DFT results

In experiments on HgO (Imm2), the volume is 16.13 Å³/atom (diffraction). PBE+D3(BJ) predicts that HgO [P3221] has a volume of 16.9 Å³/atom. Measurements on Ni3 Sn1 (Fm-3m) find a volume of 13.37 Å³/atom (diffraction). PET-OMat-S (machine-learned potential) gives rhombohedral Ni3 Sn1 [R-3m, No. 166] a volume of 14.1 Å³/atom. When Sn (I41/amd) is measured, the volume is 27.06 Å³/atom (298 K, diffraction). DFT (PBEsol) predicts that cubic Sn [Pm-3m, No. 221] has a volume of 28.0 Å³/atom. DFT (PBEsol) predicts that cubic I6 Na3 Sc1 [Fm-3m, No. 225] (at a pressure of 6 GPa) has a volume of 32.5 Å³/atom. DFT (PBEsol) gives orthorhombic Ge1 Si1 Ta1 Ti1 [Pmm2, No. 25] (+1.6% equibiaxial strain in (010)) a volume of 15.8 Å³/atom. Experiment gives unstrained TeO3 (R-3c) a volume of 11.27 Å³/atom (diffraction). DFT (PBEsol) predicts that beta-TeO3 (-3% equibiaxial strain in (0001)) has a volume of 11.2 Å³/atom. PBE+D3 predicts that hexagonal Ba1 Tl2 [P6/mmm, No. 191] has a volume of 35.2 Å³/atom. DFT (PBEsol) gives Ag6ZnSn [Pmm2] (at 10 GPa) a volume of 15.8 Å³/atom. DFT (PBE) predicts that monoclinic Al3 As3 Ga2 P2 [Cm, No. 8] (+3.6% equibiaxial strain in (001)) has a volume of 23.4 Å³/atom. DFT-LDA gives rhombohedral Li2 Na2 Se1 Te1 [R3m, No. 160] a volume of 23.8 Å³/atom. In experiments on Ca2NH (Fd-3m), the volume is 16.28 Å³/atom (293 K, diffraction). DFT (PBE) predicts that Ca2NH [P-3m1] has a volume of 16.4 Å³/atom. DFT (PBEsol) predicts that tetragonal Hf1 O8 Zr3 [P-4m2, No. 115] has a volume of 11.0 Å³/atom. DFT (PBE) predicts that Mg3Fe4Al2 [P-1] has a volume of 14.9 Å³/atom. SevenNet-0 (machine-learned potential) gives orthorhombic Mo2 O8 V1 W1 [Pmmm, No. 47] (remark: doubtful: it relaxed to a cell whose proportions differ from the given one's by over 8%) a volume of 11.9 Å³/atom. PET-OMat-S (machine-learned potential) gives cubic Gd1 La1 Pd4 [F-43m, No. 216] (+1% equibiaxial strain in (001)) a volume of 20.0 Å³/atom. GFN1-xTB (tight binding) gives monoclinic Mo1 S4 W1 [Cm, No. 8] (-1.2% equibiaxial strain in (100)) a volume of 16.8 Å³/atom. DFT (PBE) gives orthorhombic Ge1 O6 Zr2 [Immm, No. 71] a volume of 10.6 Å³/atom. In experiments on TiCu (P4/nmm), the volume is 14.22 Å³/atom (diffraction). DFT (r2SCAN) gives gamma-TiCu [P4/nmm, No. 129] a volume of 14.2 Å³/atom. DFT (PBE) predicts that Pb3CdSSe3 [R3m] (-1% biaxial strain in the (0001) plane) has a volume of 27.7 Å³/atom. DFT (PBE) predicts that tetragonal Ca4 O5 Zn1 [I4/mmm, No. 139] (uniaxial strain ε = +3% along [001]) has a volume of 13.7 Å³/atom. DFT (r2SCAN) gives hexagonal Hg1 Te2 Zn1 [P6_3mc, No. 186] a volume of 31.9 Å³/atom. PBE+D3(BJ) gives orthorhombic Au1 Nb1 O7 Se2 [Cmcm, No. 63] a volume of 14.2 Å³/atom. LAK gives orthorhombic Ge2 Ni1 Pd1 [Pmn2_1, No. 31] a volume of 15.6 Å³/atom. DFT (PBEsol) gives YInZr2N4 [Cmmm] a volume of 12.5 Å³/atom.